Simulation summary

SG4 predicts that the (110) surface of Fr2KYBr6 (Fm-3m) (16.5 Å film) has an E_vac − E_CBM of 2.08 eV.
r²SCAN predicts that Al5NP3As (Imm2, No. 44) has a formation energy per atom of -0.72 eV/atom.
HSE06 gives LaTeSe2O (P4/nmm, No. 129) a calculated bandgap energy of 0.00 eV.
HSE06 predicts that the (010) surface of HfSn2GeO8 (Immm) (10.0 Å film) has an ionisation energy of 7.92 eV.
r²SCAN gives the (010) surface of WVO4 (Pbcn) (16.6 Å film) (remark: not the ground state; doubtful: the cells may be in different spin or electronic states, so their differences needn't come from the stated change) a DOS within ~0.2 eV of E_F of 0.254 states/eV per atom and a spin polarization near the Fermi level of 49.07 %.
optB88-vdW gives NbO (110) (Pm-3m, No. 221) (6.9 Å thick) a work function φ of 3.31 eV.
HSE12 gives a (001)-oriented film of SnTiZr (ca. 8 Å thick, in the ordered crystal's own setting, outermost Sn sites occupied by Si) a calculated bandgap energy of 0.00 eV.
PBEsol gives a neutral S vacancy in MgB2S4 (I4/m, No. 87) (56-site supercell, all Δμ = 0 relative to the elemental phases) an energy of formation of 3.20 eV.
HSE06 predicts that Ti2Te3 (100) (C2/m, No. 12) (6.0 Å thick) (remark: doubtful: it includes the strain energy of another functional's geometry) has a surface energy per unit area of 0.05 J m⁻².
HSE06 gives the (101) surface of IrCoGe4 (P4/mmm) (10.0 Å film) a calculated bandgap energy of 0.00 eV.
PBEsol predicts that a Fe-for-Cu substitution (site 1 of 2) in enargite-type Cu3SbS4 (1-in-12 replacement) has a DOS within ~0.4 eV of E_F of 0.434 states/eV per atom, a spin polarization near the Fermi level of 2.63 %, a net μ_spin per cell of 1.329 μB and a largest local magnetic moment (spin contribution) of 1.339 μB.
HSE06 predicts that AlCoIrHf (I-4m2, No. 119) has a DOS within ~0.4 eV of E_F of 0.202 states/eV per atom, a spin polarization near the Fermi level of 96.55 % and a largest local magnetic moment (spin contribution) of 1.586 μB.
PBEsol predicts that Zn substituting for Al (site 3 of 3) in SrAl12 (C2/m) (1 in 24) has a ΔE_sub of -0.03 eV.
HSE06 predicts that Ni substituting for Co (site 1 of 3) in UCo3 (C2/m) (1 in 27) has a DOS within ~0.4 eV of E_F of 0.732 states/eV per atom.
PBEsol predicts that a Na-for-Sr substitution (next to 12 Rh and 6 Zn) in Zn5Rh5Sr2 (Pmmm, No. 47) (1-in-4 replacement) has an a-axis lattice constant of 4.040 Å, a cell length b of 5.487 Å, a c lattice constant of 9.133 Å, an average of the 18 shortest interatomic distances from the doping site of 3.241 Å and an atomic volume change ΔΩ/Ω_0 of -0.946 %.
PBEsol gives a W-for-Nb substitution in Au3NbZr4 (P4/mmm, No. 123) (1-in-4 replacement) a DOS within ~0.4 eV of E_F of 1.066 states/eV per atom.
PBEsol predicts that the (11-20) surface of Co3Cu (R-3m) (4.9 Å film) has a surface energy per unit area of 2.63 J m⁻².
HISS+SOC predicts that a (110)-oriented film of InAgLaSr (approximately 8 Å thick, with Al on the outermost In sites) has a calculated bandgap energy of 0.00 eV.
TM gives an Au-for-Rh substitution (site 1 of 3) in Rh2MoZr3 (P-3m1, No. 164) (1-in-12 replacement) (remark: doubtful: it includes the strain energy of another functional's geometry) a ΔE_sub of 0.89 eV.
SCAN gives a Ca-for-Rb substitution in CoKRb2H6 (Fm-3m, No. 225) (1-in-8 replacement) (remark: doubtful: it includes the strain energy of another functional's geometry) a ΔE_sub of 0.72 eV.
MACE-MPA-0 (machine-learned potential) predicts that Cd substituting for Au in YAu4 (C2/m) (1 in 24) has a ΔE_sub of 0.21 eV.
r2SCAN+D3(BJ)-ATM predicts that fluorite-type HgF2 has a calculated maximum bandgap in the neighbourhood of the Fermi energy of 1.503 eV and a calculated energy gap between occupied and unoccupied states of 1.503 eV.
LDA gives a (11-20)-oriented film of ZnAg2La (slab thickness of about 11 Å, surface indexed in the ordered cell) a DOS within ~0.2 eV of E_F of 0.793 states/eV per atom.
In the lab, undoped SnPbO3 (Fd-3m) shows a band gap of 2.8 eV (powder, UV-vis diffuse reflectance). HSE06 predicts that a Si-for-Sn substitution in SnPbO3 (R-3c, No. 167) (1-in-6 replacement) has a calculated maximum bandgap in the neighbourhood of the Fermi energy of 2.846 eV and a calculated energy gap between occupied and unoccupied states of 2.846 eV.